CuNiMnO4 (Imma)
functional: DFT (r2SCAN)
largest atom-resolved magnetic moment: 2.61 μ_B
volume magnetization μ0M: 0.67 T
spin polarization ratio at the Fermi energy (absolute value): 100 %
energy advantage of parallel spin alignment over the best alternative arrangement: 4 meV per magnetic atom

Cr2 Fe1 Li1 O7 (C2)
functional: r2SCAN+U
largest atom-resolved magnetic moment: 3.93 μ_B
volume magnetization μ0M: 0.28 T
energy advantage of parallel spin alignment over the best alternative arrangement: -48.1 meV per magnetic atom

Ba1 Mn2 N2 (P-3m1)
functional: r2SCAN+rVV10
largest atom-resolved magnetic moment: 3.33 μ_B
volume magnetization μ0M: 0.00 T
spin polarization ratio at the Fermi energy (absolute value): 0.0 %

RbCr(C2O4)2·2H2O (C2/m)
functional: DFT (r2SCAN)
largest atom-resolved magnetic moment: 2.41 μ_B
volume magnetization μ0M: 0.00 T
energy advantage of parallel spin alignment over the best alternative arrangement: 0.0 meV per magnetic atom

Co1 F4 Li1 (P2_1)
functional: DFT (r2SCAN)
largest atom-resolved magnetic moment: 3.01 μ_B
volume magnetization μ0M: 0.00 T
energy advantage of parallel spin alignment over the best alternative arrangement: -76 meV per magnetic atom
observed: Co1 F4 Li1 (P21/c): ordered moment 3.62 μB (for Co, at 2 K, by neutron diffraction, on a powder)

orthorhombic BiNiO3 (Pnma)
functional: DFT (r2SCAN)
largest atom-resolved magnetic moment: 0.99 μ_B
volume magnetization μ0M: 0.21 T
spin polarization ratio at the Fermi energy (absolute value): 80 %
energy advantage of parallel spin alignment over the best alternative arrangement: 19 meV per magnetic atom
observed: BiNiO3 (P-1): ordered moment 1.76 μB (for Ni, 5 K, neutron powder diffraction)

Fe1 Na2 O4 Rh1 (R-3m)
functional: r2SCAN+U
remark: the magnetic order is undecided
largest atom-resolved magnetic moment: 4.04 μ_B
volume magnetization μ0M: 0.68 T
energy advantage of parallel spin alignment over the best alternative arrangement: 0.0 meV per magnetic atom

chromium antimonate (P2_1/c)
functional: r2SCAN+U
largest atom-resolved magnetic moment: 2.43 μ_B
volume magnetization μ0M: 0.00 T
energy advantage of parallel spin alignment over the best alternative arrangement: -9 meV per magnetic atom

Mg1 Mn1 Si1 (P4/nmm)
functional: r2SCAN+rVV10
largest atom-resolved magnetic moment: 3.27 μ_B
volume magnetization μ0M: 0.00 T
spin polarization ratio at the Fermi energy (absolute value): 0.0 %
energy advantage of parallel spin alignment over the best alternative arrangement: -62 meV per magnetic atom

Fe2 Mn1 Os1 Pt2 (P4/mmm)
functional: DFT (PBE)
largest atom-resolved magnetic moment: 3.53 μ_B
volume magnetization μ0M: 0.00 T
spin polarization ratio at the Fermi energy (absolute value): 0.0 %
energy advantage of parallel spin alignment over the best alternative arrangement: -182 meV per magnetic atom

KAgFeTe2 (Cmme)
functional: DFT (r2SCAN)
largest atom-resolved magnetic moment: 3.34 μ_B
volume magnetization μ0M: 0.00 T
energy advantage of parallel spin alignment over the best alternative arrangement: -40 meV per magnetic atom

SrCm2HfO6 (P2_1)
functional: DFT (r2SCAN)
largest atom-resolved magnetic moment: 6.38 μ_B
volume magnetization μ0M: 0.00 T
energy advantage of parallel spin alignment over the best alternative arrangement: -17 meV per magnetic atom

CsFeW2O8 (P-3m1)
functional: r2SCAN+U
largest atom-resolved magnetic moment: 4.08 μ_B
volume magnetization μ0M: 0.00 T
energy advantage of parallel spin alignment over the best alternative arrangement: -1 meV per magnetic atom

Co3Rh (Pm-3m)
functional: DFT (r2SCAN)
largest atom-resolved magnetic moment: 2.12 μ_B
volume magnetization μ0M: 1.69 T
spin polarization ratio at the Fermi energy (absolute value): 61 %
energy advantage of parallel spin alignment over the best alternative arrangement: 199 meV per magnetic atom

ErCrO4 (I41/amd)
functional: r2SCAN+U
remark: 4f moments left out
largest atom-resolved magnetic moment: 0.80 μ_B
volume magnetization μ0M: 0.15 T
energy advantage of parallel spin alignment over the best alternative arrangement: 5 meV per magnetic atom

dibarium ferrite (P2_1)
functional: DFT (r2SCAN)
largest atom-resolved magnetic moment: 3.43 μ_B
volume magnetization μ0M: 0.00 T
energy advantage of parallel spin alignment over the best alternative arrangement: -336 meV per magnetic atom
observed: BaFeO2.5 (monoclinic vacancy-ordered perovskite, P21/c): ordered moment 4.2 μB (for Fe, 300 K, neutron powder diffraction)

Be1 Fe1 P2 V2 (Pccm)
functional: r2SCAN+rVV10
largest atom-resolved magnetic moment: 0.79 μ_B
volume magnetization μ0M: 0.00 T
spin polarization ratio at the Fermi energy (absolute value): 0.0 %
energy advantage of parallel spin alignment over the best alternative arrangement: 0.0 meV per magnetic atom

Be3 Co2 Hf1 (P6/mmm)
functional: DFT (PBE)
largest atom-resolved magnetic moment: 0.31 μ_B
volume magnetization μ0M: 0.00 T
spin polarization ratio at the Fermi energy (absolute value): 0.0 %
energy advantage of parallel spin alignment over the best alternative arrangement: -1 meV per magnetic atom

cadmium ferrite (CdFe2O4)
functional: r2SCAN+rVV10
largest atom-resolved magnetic moment: 3.90 μ_B
volume magnetization μ0M: 0.00 T
energy advantage of parallel spin alignment over the best alternative arrangement: -60 meV per magnetic atom

B8 Ca1 Gd1 (Cmmm)
functional: DFT (r2SCAN)
largest atom-resolved magnetic moment: 6.98 μ_B
volume magnetization μ0M: 0.00 T
spin polarization ratio at the Fermi energy (absolute value): 0.0 %
energy advantage of parallel spin alignment over the best alternative arrangement: -13 meV per magnetic atom

As2 Mn1 O7 (P-1)
functional: r2SCAN+U
largest atom-resolved magnetic moment: 2.58 μ_B
volume magnetization μ0M: 0.00 T
energy advantage of parallel spin alignment over the best alternative arrangement: -1 meV per magnetic atom

ZrFeCoAl (F-43m)
functional: DFT (r2SCAN)
largest atom-resolved magnetic moment: 1.94 μ_B
volume magnetization μ0M: 0.00 T
spin polarization ratio at the Fermi energy (absolute value): 0.0 %
energy advantage of parallel spin alignment over the best alternative arrangement: -7 meV per magnetic atom

Ag1 Cl6 Fe1 K2 (P2_1/c)
functional: r2SCAN+rVV10
largest atom-resolved magnetic moment: 3.94 μ_B
volume magnetization μ0M: 0.00 T
energy advantage of parallel spin alignment over the best alternative arrangement: -34 meV per magnetic atom

double perovskite Ba2YReO6
functional: DFT (r2SCAN)
remark: the magnetic order is undecided
largest atom-resolved magnetic moment: 0.86 μ_B
volume magnetization μ0M: 0.00 T
spin polarization ratio at the Fermi energy (absolute value): 0.0 %
energy advantage of parallel spin alignment over the best alternative arrangement: -4 meV per magnetic atom
observed: ordered moment 0.47 μB (powder, for Re, 6 K, elastic neutron scattering)

As2 Fe2 S7 Sr8 (C2/m)
functional: r2SCAN+rVV10
largest atom-resolved magnetic moment: 3.07 μ_B
volume magnetization μ0M: 0.00 T
spin polarization ratio at the Fermi energy (absolute value): 0.0 %
energy advantage of parallel spin alignment over the best alternative arrangement: -186 meV per magnetic atom

Co1 Mo2 N3 (P-31m)
functional: DFT (r2SCAN)
largest atom-resolved magnetic moment: 2.25 μ_B
volume magnetization μ0M: 0.00 T
spin polarization ratio at the Fermi energy (absolute value): 0.0 %
energy advantage of parallel spin alignment over the best alternative arrangement: -13 meV per magnetic atom

Mo1 Ni2 O6 (P-31m)
functional: r2SCAN+U
largest atom-resolved magnetic moment: 1.20 μ_B
volume magnetization μ0M: 0.27 T
spin polarization ratio at the Fermi energy (absolute value): 100 %
energy advantage of parallel spin alignment over the best alternative arrangement: 13 meV per magnetic atom

B4 Gd1 Os1 (Pbam)
functional: DFT (r2SCAN)
remark: the magnetic order is undecided
largest atom-resolved magnetic moment: 6.93 μ_B
volume magnetization μ0M: 0.00 T
spin polarization ratio at the Fermi energy (absolute value): 0.0 %
energy advantage of parallel spin alignment over the best alternative arrangement: -3 meV per magnetic atom

Cr1 H2 O2 (P1)
functional: DFT (r2SCAN)
largest atom-resolved magnetic moment: 3.01 μ_B
volume magnetization μ0M: 0.00 T
energy advantage of parallel spin alignment over the best alternative arrangement: -52.5 meV per magnetic atom

B8 Ca1 Mn3 O16 (P1)
functional: r2SCAN+U
remark: the magnetic order is undecided
largest atom-resolved magnetic moment: 4.26 μ_B
volume magnetization μ0M: 0.24 T
energy advantage of parallel spin alignment over the best alternative arrangement: -5 meV per magnetic atom

copper bismuth oxide (C2/c)
functional: DFT (r2SCAN)
largest atom-resolved magnetic moment: 0.62 μ_B
volume magnetization μ0M: 0.00 T
energy advantage of parallel spin alignment over the best alternative arrangement: -13 meV per magnetic atom
observed: Bi2CuO4 (P4/ncc): ordered moment 0.63 μB (for Cu, very low temperature)

discandium carbide (P-3m1)
functional: DFT (r2SCAN)
largest atom-resolved magnetic moment: 0.06 μ_B
spin polarization ratio at the Fermi energy (absolute value): 43 %